Calculated properties

At the PET-MAD-S 1.6 (machine-learned potential) level, Au3Ag4Cu2Sn3 (P3m1) shows a volume per atom of 18.6 Å³/atom.
According to HSE06, HfTi2Fe3Ir3Ga3 (Imm2) has a calculated Eg of 1.24 eV.
At the LDA level, tetragonal MgAgP (P4/nmm) shows a calculated Eg of 0.00 eV.
At the PBEsol level, tetragonal Np2Te5 (P42/nmc) (+0.5% strain applied along the [110] axis) shows a unit-cell parameter a of 5.939 Å, a lattice constant c of 10.96 Å, a ρ of 9.551 g/cc, an average nearest-neighbor distance of 2.995 Å, a shortest Te–X distance (X in the first shell) of 2.899 Å and a longest Te bond length in the first coordination shell of 3.367 Å.
At the r2SCAN level, trigonal Li2TeF6 (P312) shows a volume per atom of 11.8 Å³/atom.
According to r2SCAN, Nb5Se4 (I4/m) (+3% biaxial strain in the (110) plane) has a lattice constant c of 3.552 Å, a ρ of 7.321 g/cc, an average nearest-neighbor distance of 2.659 Å, a shortest Se–X distance (X in the first shell) of 2.632 Å, a longest Se bond length in the first coordination shell of 2.912 Å and a strain component in the direction normal to (110) of -2.134 %. When unstrained Nb5Se4 (I4/m) is measured, c = 3.452 Å (298 K, powder X-ray diffraction).
According to r2SCAN, cubic La3CdO (Pm-3m) has an enthalpy of formation of -1.45 eV atom⁻¹.
According to r²SCAN+rVV10, GeBiS (C2/m) (on the lattice of GeSbS) has a near-Fermi-level density of states (DOS, window half-width ≈ 0.2 eV) of 0.143 states/eV per atom.